Calculated properties

When L12 Fe3Pt (Pm-3m, no. 221) ((110) biaxial strain, ε∥ = +2.4%, ε⊥ = 0) is calculated with LDA, the net magnetic moment is 2.1 μB per atom. As measured, unstrained Fe3Pt (Cu3Au (L1_2) type, ordered, Pm-3m) has a saturation moment per atom of 2.2 μB (extrapolated to 0 K, magnetization).
We ran HISS on V3InO6 (R3) and found that its net magnetic moment is 0.6 μB per atom.
We ran r2SCAN on the Co-Pt compound CoPt3 (C2/m, no. 12) ((001)-plane biaxial strain: +3.6%) and found that its net magnetic moment is 0.8 μB per atom. Measurements on unstrained Co0.25Pt0.75 (Pm-3m) find a saturation moment per atom of 0.61 μB.
When TbSF (P4/nmm, no. 129) is calculated with PBEsol, the net magnetic moment is 2.0 μB per atom.
When Pt10CuNi (Imm2) is calculated with AM05, the net magnetic moment is 0.0 μB per atom.
When triiron aluminide (Fm-3m, no. 225) ((001) biaxial strain, ε∥ = +2%, ε⊥ = 0) is calculated with TASK, the net magnetic moment is 2.0 μB per atom. As measured, unstrained Fe3Al (Fm-3m) has a saturation moment per atom of 1.3 μB.
We ran PBEsol on the Ti-Ni compound TiNi3 (Pm-3m, no. 221) (in the unit cell of TiRh3) and found that its net magnetic moment is 0.0 μB per atom.
When the tantalum palladium nickel germanide TaPdNi2Ge2 (P4mm, no. 99) is calculated with SCAN, the net magnetic moment is 0.1 μB per atom.